Simulation summary

Calculations on a scheelite-type RbTcO4(001) slab (6.5 Å thin film) with MS2 (remark: doubtful: it includes the strain energy of another functional's geometry) yield a surface energy γ of 0.1 J/m2.
Calculations on the V_Se⁰ defect (next to 2 Ta and 1 Zr) in a sheet of HfZrTaSe6 (supercell size: 27 atoms) with PBE yield a density of states within about 0.4 eV of the Fermi energy of 0.337 states/eV per atom.
Calculations on a 2D sheet of MoSeTe (space group No. 186) (2 layers thick) with PBE+D3(BJ) (remark: doubtful) yield a directionally averaged hole effective mass (harmonic mean) of 1.403 mₑ.
Calculations on NbMoV8Si6 (space group No. 121) with r²SCAN yield a density ρ of 5.912 g/cm^3, a mean nearest-neighbour distance of 2.448 Å, a length of lattice vector a of 9.444 Å, a length of lattice vector c of 4.818 Å, an average distance from Nb to its 6 nearest neighbors of 2.546 Å and an average distance from Mo to its 6 nearest neighbors of 2.532 Å.
Calculations on a Ba2CdAs2(100) slab (space group No. 36) (4.6 Å thin film) with PET-MAD-S 1.6 (machine-learned potential) yield a surface energy γ of 0.6 J/m2.
With LDA, we obtain for a 2D sheet of PtSSe (space group No. 11) (2 layers thick) a theoretical energy gap of 0.4 eV.
With PW91, we obtain for NaBaSrO6Cl (space group No. 216) (remark: doubtful: it includes the strain energy of another functional's geometry) an enthalpy of mixing ΔH_mix from the Fm-3m end members NaSr2O6Cl and NaBa2O6Cl of 10.28 meV per atom.
Calculations on a 2D sheet of HfTiTe3Se with PBE yield a work function φ of 4.9 eV.
Calculations on the (001) surface of Ti3O5 (space group Cmcm) (14.9 Å film) with PBEsol yield a surface energy γ of 1.1 J/m2.
With r2SCAN+D3(BJ), we obtain for KH (space group No. 225) a theoretical minimum direct band gap of 3.888 eV.
With PBEsol, we obtain for tetragonal PbTiO3 (space group No. 99) (remark: doubtful) a length of lattice vector c of 4.264 Å. When PbTiO3 (P4mm) is measured, a = 3.904, c = 4.157 Å (295 K, experimental ambient value quoted from Joseph et al.).
Calculations on a (10-10) slab of TaN (thickness ≈ 8 Å, V substituted for the outermost Ta) with r²SCAN yield a magnetic moment per atom of 0.3 μB per atom.
Calculations on orthorhombic MnP (space group Pnma) with PBE yield a magnetic moment per atom of 0.7 μB per atom. Measurements on it find a saturation moment per atom of 0.65 μB (single crystal, 0 K).
With PBEsol, we obtain for a neutral Ga vacancy (site 6 of 6) in Ga6As5Sb (space group P1) (24-atom cell) a theoretical HOMO-LUMO gap of 0.000 eV.
With PET-MAD-S 1.6 (machine-learned potential), we obtain for K4Br3Cl (space group No. 221) an atomic volume of 35 Å³ per atom.
Calculations on a neutral In-on-Li antisite in LiIn (space group Pm-3m) (32-atom cell) with r²SCAN yield an average outward movement of the atoms coordinating the defect site of 0.141 Å and a maximum change in position of a host atom of 0.141 Å.
With r²SCAN, we obtain for the Pt_Cu defect in CuAlSSe (space group No. 160) (14.3% Pt doping) a length of lattice vector a of 3.844 Å, a length of lattice vector c of 19.02 Å, an average of the 3 shortest interatomic distances from the doping site of 2.410 Å and a volume change per atom of 0.501 %.
With RPBE, we obtain for a neutral H interstitial in graphite (C) (space group P63/mmc) (36-atom cell) (remark: doubtful: the moment doesn't fit the electron count, so bands are partly filled on this k-mesh) a net spin magnetic moment per cell of 0.753 μ_B and a maximum site-projected spin moment of 0.051 μ_B.
With LDA, we obtain for an epsilon-FeSi(001) slab (space group No. 198) (6.6 Å thin film) (remark: doubtful) a work function φ of 4.9 eV.
Calculations on the (100) surface of TaMnSi4 (space group C2/m) (7.8 Å film) with PBE yield a mean nearest-neighbour distance of 2.459 Å, a distance between the top and bottom atomic planes of the slab of 6.291 Å and a shortest nearest-neighbor distance of 2.378 Å.
With PBE, we obtain for the V_O⁰ defect (site 4 of 5) in MgZn4O5 (space group No. 160) (supercell size: 30 atoms) an average outward movement of the atoms coordinating the defect site of -0.180 Å and a maximum change in position of a host atom of 0.250 Å.
Calculations on a 2D sheet of ZrSSe (space group No. 156) (2 layers thick) with PBE+D3(BJ) yield a cleaving energy of 0.5 J/m2.
Calculations on W4SeTe7 (space group No. 8) with PBE (remark: doubtful: it includes the strain energy of another functional's geometry) yield a heat of formation of 0.0 eV per atom.
Calculations on the V_Mg⁰ defect (next to 12 Cu, 2 Mg and 2 Pd) in Mg3PdCu8 (space group No. 115) (24-atom supercell, referenced to the pure elements) with PET-OMat-S (machine-learned potential) yield a formation energy E_f of 1.9 eV.
With r²SCAN, we obtain for the Pb_Cd defect (next to 8 Cd and 2 Sb) in Cd6SnSb (space group No. 123) (8.33% Pb doping) a density of states within about 0.4 eV of the Fermi energy of 0.422 states/eV per atom.
Calculations on a PdSe2(100) slab (space group No. 205) (12.4 Å thin film) with PBEsol yield a mean nearest-neighbour distance of 2.461 Å, a distance between the top and bottom atomic planes of the slab of 10.84 Å and a shortest nearest-neighbor distance of 2.404 Å.
Calculations on In2GaSc3N6 (space group No. 157) with PBE yield an atomic volume of 14 Å³ per atom.
Calculations on a SiCO4(110) slab (space group No. 20) (13.5 Å thin film) with PBE yield an E_vac − E_VBM of 8.6 eV.
Calculations on a (010) slab of CoNiSi2 (thickness ≈ 12 Å, indices referred to the ordered cell) with PBEsol yield a density of states within about 0.2 eV of the Fermi energy of 0.492 states/eV per atom.
Calculations on a neutral Mn-on-Mg antisite (site 1 of 2) in Mg3Mn2O5 (space group C2/m) (30-atom cell, from the pure elements) with PBEsol (remark: not the ground state) yield a formation energy E_f of 3.3 eV.
Calculations on In3Al3P3Sb2As (space group No. 157) with LAK yield a directionally averaged hole effective mass (harmonic mean) of 0.219 mₑ.
With LDA, we obtain for the (010) surface of Ta2O5 (space group Pmmn) (6.5 Å film) a conduction band minimum below the vacuum level of 4.1 eV. In the lab, Ta2O5 (phase not stated) shows an electron affinity of 3.3 eV.